We ran PET-OMAD-S (machine-learned potential) on Ba2 O4 Zr1 (I4/mmm) (on the lattice of Ba2AlO4) and found that its Voigt–Reuss–Hill shear modulus is 61.96 GPa, its Hill-averaged Young's modulus is 169.3 GPa, its elastic stiffness c11 is 431.6 GPa, its elastic stiffness c12 is 123.1 GPa, its elastic stiffness c13 is 127.2 GPa and its elastic stiffness c33 is 306.6 GPa.
We ran r2SCAN0 on corundum-type In2O3 (R-3c) and found that its computed band-gap energy is 3.88 eV. Experiment gives it an optical gap of 3.7 eV (corundum (α)).
We ran SevenNet-0 (machine-learned potential) on Si1 V6 W1 (Pm-3) and found that its lowest zone-centre optic mode frequency (negative when imaginary) is 90.08 cm⁻¹.
When B2 iron monosilicide (+1.5% biaxial strain in the (111) plane) is calculated with r2SCAN, the volume per atom is 10.3 Å³/atom.
We ran rev-vdW-DF2 on Mn1 Ni1 S2 (P-4m2) and found that its volume per atom is 16.1 Å³/atom.
We ran GFN1-xTB (tight binding) on Mo3 S2 Se6 Ti1 (P3m1) (remark: doubtful: it relaxed to a cell whose proportions differ from the given one's by over 8%) and found that its computed minimum direct band gap is 0.425 eV.
We ran PET-OMat-S (machine-learned potential) on Ir2 Ta1 (Cmmm) and found that its bulk modulus is 290 GPa.
When Ir1 Mn3 Rh1 Se8 (Cm) (at 4 GPa) is calculated with PBEsol (remark: not the ground state), the volume per atom is 17.4 Å³/atom.
When ordered Cu2Cd0.5Hg0.5Br4 (Amm2) is calculated with GFN1-xTB (tight binding) (remark: without LO-TO splitting), the top zone-centre optical mode is 193 cm⁻¹.
When mercury(I) iodide (HgI) (I4/mmm) is calculated with evGW@r2SCAN, the computed minimum direct band gap is 3.490 eV.
We ran PBEsol+D3(BJ) on ordered Cs0.5Rb0.5H (P4/mmm) (+1.2% biaxial strain in the (110) plane) and found that its strain energy is 0.827 meV/atom and its half-trace of the in-plane stress tensor (compression negative) is 0.458 GPa.
We ran PBEsol on Au3 Mg1 (I4/mmm) and found that its volume per atom is 17.1 Å³/atom. When Au3 Mg1 (Cmcm) is measured, the volume is 16.92 Å³/atom (diffraction).
We ran rVV10 on gallium(III) nitride (GaN) (Fmm2) and found that its ρ is 4.812 g/cm³, its avg. NN distance rNN is 1.869 angstrom, its a-axis length is 3.283 angstrom, its lattice constant c is 5.534 angstrom and its average distance from the Ga site to its 3 nearest neighbors is 1.870 angstrom. As measured, GaN (P63mc) has a density of 6.1 g/cm³ (298 K).
We ran r2SCAN on ordered Cd0.5Zn0.5GeAs2 (I-4) (+0.8% uniaxial strain along [001]) and found that its volume per atom is 24.0 Å³/atom.
We ran HSE06+D3(BJ) on Cl10 H6 Pb4 Si4 (P-1) and found that its computed minimum direct band gap is 3.052 eV and its reciprocal of the direction-averaged inverse hole effective mass is 5.151 m₀.
When ordered RbTe0.5Se0.5S2 (P1) (-1.2% uniaxial strain along [001]) is calculated with HSE03+SOC, the computed minimum direct band gap is 1.843 eV.